{"compound": "K2AcPuSe4", "space_group": "P2/m", "method": "r²SCAN+rVV10", "volume [Å³/atom]": 32.0}
{"compound": "Sc3Cu6Ga5", "space_group": "No. 71", "method": "r2SCAN", "volume [Å³/atom]": 15.1}
{"compound": "HgCN2", "space_group": "No. 14", "method": "r²SCAN+rVV10", "volume [Å³/atom]": 15.0, "measured": "volume = 15.25 Å³/atom (diffraction)"}
{"compound": "CsCoRhF6", "space_group": "No. 74", "method": "r²SCAN+U", "volume [Å³/atom]": 15.9}
{"compound": "YTiAu6", "space_group": "No. 25", "method": "r2SCAN", "volume [Å³/atom]": 18.4}
{"compound": "Ag6AlF8", "space_group": "P-3m1", "method": "r2SCAN", "volume [Å³/atom]": 15.0}
{"compound": "BaSrPI", "space_group": "No. 160", "method": "r²SCAN+rVV10", "volume [Å³/atom]": 36.9}
{"compound": "Rb2GeI2Cl2", "space_group": "No. 139", "method": "r²SCAN+rVV10", "volume [Å³/atom]": 35.2}